DFT results

hybrid DFT (HSE06) predicts that a neutral missing W atom (next to 6 Te) in W2V2S5Te3 [P3m1, no. 156] (36-atom simulation cell) has a D(E) averaged from about 0.4 eV below to about 0.4 eV above EF of 0.200 states/eV per atom, a spin polarization ratio near the Fermi energy of 20.18 %, a total spin magnetic moment of the cell of 6.255 Bohr magnetons and a largest local spin magnetic moment μ_spin of 1.299 Bohr magnetons.

DFT (PBEsol) gives Sn substituting for Si (next to 4 Hf and 4 Si) in HfSi2 [C2/c] (1 in 20) a ΔE_sub of 0.91 eV.

MACE-MPA-0 (machine-learned potential) gives Mg2Ni3In [P63/mmc, no. 194] an elastic stiffness coefficient c44 of 22.64 GPa, a Voigt-Reuss-Hill Poisson ratio ν_VRH of 0.343, a speed of sound (longitudinal, polycrystalline) of 4.642 km s⁻¹, a vt (polycrystal) of 2.267 km s⁻¹ and a Debye temperature ΘD from the average sound velocity of 305.4 K.

DFT (PBEsol) gives the (11-20) surface of Mo2AlC [R3m] (9.0 Å film) a D(E) averaged from about 0.2 eV below to about 0.2 eV above EF of 0.763 states/eV per atom.

DFT (PBEsol) gives a (100)-oriented surface of Pd5Sn [C2/m, no. 12] (slab thickness = 12.4 Å) a D(E) averaged from about 0.2 eV below to about 0.2 eV above EF of 0.864 states/eV per atom.

DFT (r2SCAN) gives a neutral missing Sr atom (11-fold site) in Sr6SiSn2 [P31m, no. 157] (27 atoms per supercell, pure elements as reference) (remark: doubtful: a label or description may not fit the structure that was computed) a formation enthalpy of 1.78 eV.

WC predicts that H substituting for O (next to 1 Ti) in Ruddlesden-Popper Sr2TiO4 [I4/mmm] (1 in 20) (remark: doubtful) has a total spin magnetic moment of the cell of 0.111 Bohr magnetons and a largest local spin magnetic moment μ_spin of 0.021 Bohr magnetons.

DFT (r2SCAN) predicts that MgHg2Te3 [Cc] has an orientationally averaged effective hole mass (harmonic average) of 0.159 m_e.

DFT (r2SCAN) gives Ca2MgCo2 [C2/m, no. 12] (remark: doubtful: it relaxed to a cell whose proportions differ from the given one's by over 8%) a magnetic moment per atom of 0.53 μB/atom.

r2SCAN+D3(BJ) predicts that a sheet of Zr2NbSe6 [C2/m] (2 layers) has a nearest-neighbor distance averaged over all atoms of 2.642 Å, a thickness t measured between outermost atomic centres of 9.586 Å and an average interlayer spacing of 6.355 Å.

DFT (PBEsol) predicts that Zr substituting for Ca (6-fold site) in Ca3Zn [Cmcm] (1 in 18) (remark: doubtful) has a ΔE_sub of 1.11 eV.

DFT-LDA predicts that a (11-20)-oriented surface of Li2Ba2SbBi [P-6m2, no. 187] (slab thickness = 7.4 Å) has a workfunction of 3.02 eV.

DFT (r2SCAN) predicts that BAl4PSb2As2 [Pm, no. 6] has a V/N of 22.9 Å³/atom.

WC predicts that CrAl12 [Im-3, no. 204] has a D(E) averaged from about 0.4 eV below to about 0.4 eV above EF of 0.396 states/eV per atom.

r2SCAN+rVV10 gives a neutral missing O atom in ZnMnAsO [P4mm, no. 99] (32-atom simulation cell) (remark: doubtful) a D(E) averaged from about 0.4 eV below to about 0.4 eV above EF of 0.291 states/eV per atom.

DFT (r2SCAN) predicts that Ca3SnO [P4/mmm, no. 123] has a V/N of 22.5 Å³/atom. In the lab, Ca3SnO (Pm-3m) shows a volume of 22.59 Å³/atom (diffraction).

DFT (PBEsol) predicts that a (11-20)-oriented surface of LuTlPo2 [R-3m, no. 166] (slab thickness = 8.8 Å) has an ionisation energy of 4.43 eV.

MS-PBEl predicts that CuSe [Cmcm] has a D(E) averaged from about 0.4 eV below to about 0.4 eV above EF of 0.419 states/eV per atom.

hybrid DFT (HSE06) predicts that a neutral missing Sc atom in Sc2Ga2GeO8 [C2/m, no. 12] (26-atom simulation cell) has a mean outward displacement of first-shell atoms from the defect site of 0.090 Å and a largest displacement of a host atom of 0.362 Å.

DFT (r2SCAN) predicts that a neutral Cr-on-Co antisite in CrCoAl5 [P4/mmm] (28-atom cell, from the pure elements) has a formation enthalpy of 2.24 eV.

hybrid DFT (HSE06) gives Ga substituting for Ge in ZrCuGe [I4/mmm] (25% Ga) a D(E) averaged from about 0.4 eV below to about 0.4 eV above EF of 0.342 states/eV per atom.

DFT (PBEsol) predicts that a (010)-oriented surface of BaIrO5 [P-1, no. 2] (slab thickness = 11.6 Å) has a D(E) averaged from about 0.2 eV below to about 0.2 eV above EF of 0.674 states/eV per atom.

mBEEF gives Zr2AgAl [I4/mmm, no. 139] a D(E) averaged from about 0.2 eV below to about 0.2 eV above EF of 0.841 states/eV per atom and an average vF of 3.982 10⁵ m/s.

AM05 predicts that Pb3Zr2SnO9 [Cm, no. 8] (remark: doubtful) has an orientationally averaged effective hole mass (harmonic average) of 1.021 m_e.